Computed values

compound; space group; method; volume [Å³ per atom]; measured
Sc2Cu2O5; Pna21; HSE06; 11.2; volume 11.26 Å³/atom (diffraction)
GaFe9Ge2; I4/mmm; r²SCAN; 12.1; -
Rb6V2O9; P21; r²SCAN; 19.1; -
Ac2O3; I-42d; r²SCAN; 20.8; Ac2O3 (P-3m1): volume 18.16 Å³/atom (diffraction)
ordered Ba2.5Sr0.5MgSi2O8; C2; r²SCAN; 14.1; -
Fe2O3; C2/c; r2SCAN+U; 10.9; volume 10.07 Å³/atom (293 K, diffraction)
Cu4Ni8Y5; Imm2; r²SCAN; 15.9; -
PdCuSi2O6; Pmma; r2SCAN+U+rVV10; 11.7; -
SrNaP; P-62m; r²SCAN; 25.4; -
Ni2GeSi; Pmn21; LDA; 12.1; -
Ti4SiC2; Cmcm; r²SCAN; 12.7; -
GaSc2AuO5; P-6m2; r²SCAN; 12.3; -
Zr3Hf2RbN6; P-6m2; r²SCAN; 13.2; -
Mg3Si2Te6; P-31c; r2SCAN+rVV10; 28.7; -
PdCuRbSe5; P21/m; r²SCAN; 25.9; -
In3KCl4; R3m; r2SCAN+rVV10; 27.4; -
CdHg14Te15; Pm; r2SCAN+rVV10; 38.7; -
CoFeLi4N2; P-3m1; r²SCAN; 10.9; -
Sm6Ge2RuS14; P21; r²SCAN; 21.8; -
Bi2BaSe4; Imma; r²SCAN; 33.7; -
Tl2TeO6; P321; r²SCAN; 13.4; -
ThSmGe2; I41/amd; r²SCAN; 26.5; -
Li2ZnGeSe2S2; Pmn21; r2SCAN+rVV10; 21.3; -
SrCaScGaO5; Cm; HSEsol; 13.2; -